According to DFT-HSE06, orthorhombic ordered Rb0.5Na2.5As (Immm) has a calculated direct band gap of 0.353 eV.
At the DFT-HSE06 level, orthorhombic ordered CdS0.4Te0.6 (Imm2) shows a calculated direct band gap of 1.172 eV.
At the EV93 level, the tetragonal Y2VAsO8 (100) surface (I-4m2) (thickness t = 3.5 Å) shows a calculated direct band gap of 3.865 eV.
According to DFT-HSE06, trigonal Hf2ZrSiC4 (P3m1) has a calculated direct band gap of 1.983 eV and a hole effective mass mh* harmonically averaged over directions of 0.881 mₑ.
Experiment gives bulk CdBr2 (R-3m) a band gap of 4.5 eV. At the HSE06@PBE level, a sheet of CdCl2-type CdBr2 (R-3m) (5 layers) shows a calculated direct band gap of 3.995 eV.
According to optPBE-vdW, a nanosheet of monoclinic CoTeBr (C2/m) (thickness 1 layer) has a calculated direct band gap of 0.828 eV.
At the HSE12s+SOC level, rhombohedral Ba2AuN (barium gold nitride) (R-3m) shows a calculated direct band gap of 1.149 eV and a hole effective mass mh* harmonically averaged over directions of 0.464 mₑ.
According to DFT-r2SCAN, tetragonal SrYSe2F (P4/nmm) has a calculated direct band gap of 0.396 eV.
At the HSEsol level, CaLaCuTe3 (P21/m) shows a calculated direct band gap of 1.103 eV.
When bulk ScNbO4 (monoclinic wolframite-type, P2/c) is measured, the band gap is 4.8 eV (powder, UV-vis diffuse reflectance). According to DFT (LDA), the wolframite-type ScNbO4 (010) surface (P2/c) (thickness t = 17.0 Å) has a calculated direct band gap of 3.561 eV.
According to GW (G0W0@HSE06), a nanosheet of hexagonal SbSeCl (P63mc) (3-layer) (remark: doubtful) has a calculated direct band gap of 1.174 eV.
At the HISS level, the (001) surface of CsBr3 (Pnma) (14.3 Å film) shows a calculated direct band gap of 4.071 eV.
According to HSE03, a (100) surface slab of Y2Ge3N4O3 (~8 Å thick, indexed on the ordered crystal's axes) has a calculated direct band gap of 1.694 eV.
According to DFT-HSE06, the (100) surface of tetragonal Be3ZnO4 (beryllium zinc oxide) (I-42m) (thickness t = 10.0 Å) has a calculated direct band gap of 1.989 eV.
According to DFT-HSE06, a (110) film of LaCN2F (about 13 Å thick (on the ordered crystal's own axes), with H for the outermost F) has a calculated direct band gap of 4.064 eV.
At the optB86b-vdW level, a sheet of RhPCl2 (P3m1) (1 layer) shows a calculated direct band gap of 2.333 eV.